DFT results

Q: What does r2SCAN give for ordered Ge1.5Sn1.5N4 (Pm)?
A: The calculated min. direct gap is 1.134 eV.

Q: What does PBE0 give for ordered Ge0.9Si0.1 (R3m) (-1.5% biaxial strain in (0001), no Poisson relaxation) (remark: doubtful: the k-mesh, or the interpolation on it, may be too coarse)?
A: The calculated min. direct gap is 1.766 eV.

Task: estimate the HSE03 result for Mg2Cd2S3Se (Cmmm) (biaxial ε_∥ = +2%, (010) plane).
Answer: calculated min. direct gap 0.773 eV

Task: estimate the HSE06 result for ordered Ge0.25Si0.75O2 (C2) (biaxial ε_∥ = +1.6%, (001) plane).
Answer: calculated min. direct gap 6.896 eV

Task: estimate the optB88-vdW result for InBGaAl2N5 (R3m).
Answer: calculated min. direct gap 1.140 eV

As measured, unstrained Al2O3 (R-3c) has a band gap of 8.8 eV.
Q: What does HSE06 give for Al2O3 (R-3) (+2% uniaxial strain along [0001])?
A: The calculated min. direct gap is 7.625 eV.

Task: estimate the GFN1-xTB (tight binding) result for ordered Ge0.5Si0.5C (P-6m2) (2 GPa) (remark: doubtful: it relaxed to a cell whose proportions differ from the given one's by over 8%).
Answer: calculated min. direct gap 1.451 eV

As measured, Si (Fd-3m) has a smallest direct gap of 3.35 eV (298 K, unstrained, E0' transition at zone centre).
Q: What does PBE give for diamond cubic Si (Fd-3m)?
A: The calculated min. direct gap is 2.549 eV.

Task: estimate the r2SCAN result for SnSi6C7 (R3m) (biaxial ε_∥ = +2%, (0001) plane).
Answer: calculated min. direct gap 2.807 eV

Task: estimate the PBE result for K3RbCr2O8 (P-3m1) (remark: doubtful).
Answer: calculated min. direct gap 2.987 eV

Q: What does GLLB-SC give for InNbC2 (P6_3mc) (biaxial ε_∥ = -1.5%, (0001) plane)?
A: The calculated min. direct gap is 1.942 eV.

Q: What does HSE03 give for MgCd2Se3 (P2_1) (+1% [010] uniaxial strain)?
A: The calculated min. direct gap is 1.975 eV.